| crystal | symmetry | case | expt. | method | remark | result |
|---|---|---|---|---|---|---|
| Hg3AsI3 | #6 | - | - | PET-OMAD-S (machine-learned potential) | - | volume 37 Å³ per atom |
| LiPd2Sb (lithium palladium antimonide) | #225 | - | - | sX-LDA | - | density of states within about 0.2 eV of the Fermi level 0.300 states/eV per atom; mean Fermi velocity 10.68 10⁵ m/s |
| SrMoF6 (strontium molybdenum fluoride) | #166 | - | - | SevenNet-0 (machine-learned potential) | without LO-TO splitting | highest zone-center phonon 593 cm⁻¹ |
| Al4GaP2As3 | #160 | - | - | PET-OMat-S (machine-learned potential) | - | formation energy -0.5 eV per atom |
| LaNi2S4 (lanthanum nickel sulfide) | #88 | spins alternating (110) planes | - | HSE06 | doubtful | computed smallest direct gap 0.984 eV |
| SrSb4 (strontium antimonide) | #14 | - | - | PET-MAD-S 1.6 (machine-learned potential) | - | shear modulus (Hill average) 8.22 GPa; Young's modulus (Hill average) 22.40 GPa; Poisson's ratio (Hill average) 0.363; longitudinal speed of sound in a polycrystal 2.820 km/s; transverse speed of sound in a polycrystal 1.307 km/s; elastic Debye temperature 128.5 K |
| NbRu2Pt | P4/mmm | - | - | SCAN+rVV10 | - | formation energy -0.5 eV per atom |
| RbKNaP (rubidium potassium sodium phosphide) | #186 | - | - | HSE06 | - | lattice constant a 5.251 Å; lattice constant c 10.88 Å; density 2.282 g/cm³; mean distance to the nearest neighbour 3.257 Å |
| Co4Ni3Pt intermetallic | #10 | - | - | vdW-DF2 | - | magnetic moment 1.1 μB per atom |
| PbMg2ZnSe4 | Pm | - | - | GW (G0W0 from r²SCAN) | - | computed smallest direct gap 2.712 eV |
| Rh3Co intermetallic | #221 | - | - | PBEsol+DMFT | - | largest lasting moment of a d shell in the paramagnet 0.764 μB; largest instantaneous moment of a d shell 1.672 μB; mass enhancement of the quasiparticles 1.560 |
| Cu3PSSe3 | Cm | - | - | GGA-PBEsol | - | shear modulus (Hill average) 30.12 GPa; Young's modulus (Hill average) 80.27 GPa; Poisson's ratio (Hill average) 0.333; longitudinal speed of sound in a polycrystal 4.758 km/s; transverse speed of sound in a polycrystal 2.383 km/s; elastic Debye temperature 297.2 K |
| C7H11NO5 | #2 | -2% uniaxial strain along [010] | unstrained C7H11NO5 (P-1): volume = 9.05 Å³/atom (295 K, diffraction) | r²SCAN+D3(BJ) | - | volume 9 Å³ per atom |
| Ba2LaAcO4Br2 | Amm2 | - | - | r²SCAN+rVV10 | - | electron effective mass 0.49 electron masses |
| CuBi3SiSe7 | #173 | - | - | GGA-PBEsol | - | density 7.173 g/cm³; mean distance to the nearest neighbour 2.459 Å; lattice constant a 10.64 Å; lattice constant c 5.998 Å; mean distance from the Bi site to its 9 nearest neighbours 3.133 Å |
| C5H10N2Te2 | #15 | at 2 GPa | - | r²SCAN+D4 | doubtful: the cell isn't fully relaxed | volume 10 Å³ per atom |